formula & symmetry & system & method & remark & result & experiment \\
\hline
PtS2 & P-3m1 & -1.6% biaxial strain parallel to (0001) & PET-MAD-S 1.6+D3(BJ) (machine-learned potential) & doubtful: it relaxed to a cell whose proportions differ from the given one's by over 8%; without LO-TO splitting & highest Γ-point phonon frequency 363 1/cm & PtS2 (P-3m1): highest zone-centre phonon 343 cm⁻¹ (film, Raman) \\
MgTiGeO5 & Amm2 & - & DFT (PBEsol) & - & calculated band gap Eg 2.71 eV & - \\
Hg4SSeTe2 & P3m1 & +0.8% uniaxial strain along [0001] & DFT (r2SCAN) & - & mean atomic volume 31.8 Å3/atom & - \\
Pb6S3SeTe2 & C2/m & - & HSE03 & - & calculated band gap Eg 0.85 eV & - \\
Co2PtCu4 & R3m & - & LDA (VWN) & - & calculated band gap Eg 0.00 eV & - \\
CoAg & Fdd2 & - & SCAN & - & total magnetic moment per atom 0.96 Bohr magnetons per atom & - \\
TaNbN2 & P3m1 & - & DFT (PBE) & - & formation energy from the elements -0.78 eV/atom & - \\
InGa4P5 & I-4m2 & - & revPBE+D3(BJ) & - & mean atomic volume 20.9 Å3/atom & - \\
GeInSbSe4 & I-4m2 & - & DFT (PBE) & - & near-Fermi-level density of states (DOS, window half-width ≈ 0.2 eV) 0.216 states/eV per atom & - \\
LaSi2TaO8 & I-4m2 & - & SevenNet-l3i5 (machine-learned potential) & - & lowest optical phonon frequency at Γ (imaginary shown as negative) 93.51 1/cm & - \\
GdLaPt4 & F-43m & - & DFT (PBEsol) & - & total magnetic moment per atom 1.17 Bohr magnetons per atom & - \\
BAlN2 & P3m1 & - & PET-OMAD-S (machine-learned potential) & - & lowest optical phonon frequency at Γ (imaginary shown as negative) 295.9 1/cm & - \\
SnGeRhVTe6 & - & free-standing 2D crystal & DFT (PBE) & - & formation energy from the elements -0.19 eV/atom & - \\
La2YAl3O9 & P4/mmm & -0.75% biaxial strain parallel to (001) & LAK & - & calculated smallest valence-to-conduction band gap at the same k-point 4.162 eV & - \\
Hf2Zr2Si3Ge & Pm & +1.2% biaxial strain in the (001) plane & DFT (PBEsol) & - & mean atomic volume 17.4 Å3/atom & - \\
Na2NiSiO4 & Pc & - & DFT (r2SCAN) & - & total magnetic moment per atom 0.25 Bohr magnetons per atom & - \\